Calculated properties

GGA-PBEsol predicts that In2Al4As4BiP (P3m1) (external pressure of 4.5 GPa) has a cell volume per atom of 23.7 Å^3/atom.

GGA-PBE gives RbLaIrO4 (I4mm) a density of states within about 0.2 eV of the Fermi energy of 0.589 states/eV per atom.

BKS (force field) gives rutile-type silica a cell volume per atom of 7.6 Å^3/atom. Measurements on it find a volume of 7.77 Å³/atom (diffraction).

GGA-PBEsol gives BaPbHfZrO6 (Pmmm) (remark: doubtful) a harmonic mean of the directional hole effective masses of 1.633 m₀.

rigid-ion Morse (force field) predicts that CoNiO2 (P2/m) (+2.4% biaxial strain in the (001) plane) (remark: doubtful: it relaxed to a cell whose proportions differ from the given one's by over 8%) has a cell volume per atom of 9.7 Å^3/atom.

GGA-PBE predicts that Hf3Cr2Ga3 (P63/mcm) has a cell volume per atom of 16.8 Å^3/atom.

rSCAN gives LaAlH6 (R-3m) (+0.5% equibiaxial strain in (0001)) a cell volume per atom of 9.6 Å^3/atom.

PBE+U predicts that RbVFeF7 (Cmcm) has a cell volume per atom of 14.2 Å^3/atom.

GGA-PBEsol gives Sc2In3AlN6 (Amm2) (uniaxial [010] strain of +3%) a largest In–ligand distance in the first coordination shell of 2.431 Å and an average Poisson strain of -0.796 %.

r²SCAN predicts that Al6MoO12 (R-3) has a cell volume per atom of 9.0 Å^3/atom.

r²SCAN predicts that LiScS2 (R-3m) (-1% equibiaxial strain in (0001)) has a computed direct gap Eg,dir of 2.782 eV.

GGA-PBE predicts that a two-dimensional crystal of GeNBr (constrained to the TiNBr lattice) has a computed band gap Eg of 1.37 eV.